First-principles data

LDA run on In2GaSe4, sheet (remark: doubtful) finished: electron work function = 4.48 eV
vdW-DF-cx run on gallium(II) sulfide (GaS), two-dimensional (2D) nanosheet, two layers, turned 180°, S over Ga finished: ionization energy = 6.07 eV
GGA-PBEsol run on SrPbBiTaO6 (Amm2), 2 + 2 superlattice finished: effective mass of electrons = 0.61 m_0
GGA-PBE run on hexagonal Ta2NbVC4 (P-6m2), 1 + 1 superlattice finished: heat of formation = -0.17 eV atom⁻¹
SevenNet-l3i5 (machine-learned potential) run on tetragonal MgCdZn2O4 (P4/mmm), 1 + 1 superlattice finished: G_VRH = 56.77 GPa, Young's modulus (Voigt–Reuss–Hill average) = 151.4 GPa, elastic modulus C11 = 244.7 GPa, elastic modulus C12 = 104.7 GPa, elastic modulus C13 = 115.3 GPa, elastic modulus C33 = 203.8 GPa
MACE-MPA-0 (machine-learned potential) run on tetragonal Cu2OS (P-4m2) finished: bulk modulus K = 97 GPa
PBE+D3(BJ) run on Y2Te2Se, sheet, two layers, turned 180°, Te over Y (remark: doubtful) finished: ionization energy = 5.69 eV
optB88-vdW run on WS2, sheet, two layers, parallel, S over W (remark: doubtful) finished: CBM depth below vacuum = 4.20 eV
LDA run on ScBiSe2Te, two-dimensional (2D) nanosheet, two layers, parallel, Te over Se (remark: doubtful) finished: ionization energy = 4.22 eV
GGA-PBEsol run on K2PtS2 (Immm) (remark: doubtful) finished: hole effective mass (harmonic mean over directions) = 1.368 m_0
optB86b-vdW run on SnSTe, two-dimensional (2D) nanosheet, two layers, parallel, Te over Sn finished: density of states within about 0.2 eV of the Fermi energy = 0.412 states/eV per atom, binding energy per unit area between the two layers = 0.369 J/m2
PBE+D3 run on Zn4TeSSe2 (P3m1), 2 + 2 superlattice finished: V/N = 23.5 Å³ per atom
PET-MAD-S 1.6 (machine-learned potential) run on tetragonal AgGaSeS (P-4), 2 + 2 superlattice finished: V/N = 23.1 Å³ per atom
vdW-DF2 run on titanium disulfide (TiS2), two-dimensional (2D) nanosheet finished: ionization energy = 6.16 eV
r2SCAN+rVV10 run on cobalt dioxide (CoO2), two-dimensional (2D) nanosheet, two layers, turned 180°, O over O finished: density of states within about 0.2 eV of the Fermi energy = 0.649 states/eV per atom, degree of spin polarisation around E_F = -99.53 %, largest atomic spin magnetic moment = 0.721 μ_B
MACE-MPA-0 (machine-learned potential) run on rhombohedral Ag2TaNbO6 (R32), 2 + 2 superlattice finished: heat of formation = -2.04 eV atom⁻¹
PBE+D3(BJ) run on Zn2AsBr, two-dimensional (2D) nanosheet, two layers, turned 180°, Br over Br finished: binding energy per unit area between the two layers = 0.275 J/m2
HSE run on Sb2Se2Te, two-dimensional (2D) nanosheet (remark: doubtful) finished: CBM depth below vacuum = 4.06 eV
GGA-PBEsol run on orthorhombic MnFeW2Si4 (Pmm2), 1 + 1 superlattice finished: crystal density = 9.421 g/cc, mean nearest-neighbour distance = 2.395 angstrom, a-axis lattice constant = 3.062 angstrom, unit-cell parameter b = 3.930 angstrom, c lattice constant = 8.652 angstrom, average distance between Mn and its 7 nearest neighbours = 2.482 angstrom
SevenNet-0 (machine-learned potential) run on CuAu-ordered Ga0.5In0.5Sb (P-4m2) finished: heat of formation = -0.12 eV atom⁻¹
r²SCAN run on orthorhombic Sr2ZrTiO6 (Pmm2) finished: heat of formation = -3.49 eV atom⁻¹
GGA-PBE run on rock-salt CdS (Fm-3m) finished: calculated band-gap energy = 0.25 eV [observed: CdS (P63mc): band gap 2.58 eV (at 1.3 K)]
GGA-PBE run on hexagonal IrPt (P-6m2), 1 + 1 superlattice finished: V/N = 15.1 Å³ per atom
vdW-DF-cx run on AsSbSe2Te, sheet, two layers, turned 180°, Se over As (remark: doubtful) finished: ionization energy = 5.37 eV
LDA run on GeGaSbTe4, two-dimensional (2D) nanosheet (remark: doubtful) finished: electron work function = 4.95 eV
r2SCAN+rVV10 run on hexagonal Cs2V2I3Br3 (P-6m2), 1 + 1 superlattice (remark: doubtful: it includes the strain energy of another functional's geometry) finished: heat of formation = -1.63 eV atom⁻¹
PET-OMat-S+D3(BJ) (machine-learned potential) run on hexagonal Ba3PBi (P63/mmc) finished: elastic modulus C11 = 39.61 GPa, elastic modulus C12 = 14.20 GPa, elastic modulus C13 = 11.00 GPa, elastic modulus C33 = 30.70 GPa, elastic modulus C44 = -3.34 GPa, highest Γ-point phonon frequency of the simulation cell = 272.4 cm⁻¹
GGA-PBEsol run on KAlF4 (I-4m2) finished: effective mass of electrons = 0.58 m_0
GGA-PBE run on tetragonal InGaAl2N4 (I-4), 1 + 1 superlattice finished: crystal density = 5.050 g/cc, mean nearest-neighbour distance = 1.950 angstrom, a-axis lattice constant = 4.606 angstrom, c lattice constant = 9.129 angstrom, average distance between Ga and its 4 nearest neighbours = 1.996 angstrom, average distance between In and its 4 nearest neighbours = 2.151 angstrom
GGA-PBE run on tetragonal ordered ZnSe0.5S0.5 (P-4m2) finished: effective mass of electrons = 0.13 m_0
PET-MAD-S 1.6 (machine-learned potential) run on trigonal Ga2NP (P3m1) finished: V/N = 15.6 Å³ per atom
GLLB-SC run on MoTe2, sheet, two layers, turned 180°, Te over Te finished: calculated minimum direct energy gap = 1.584 eV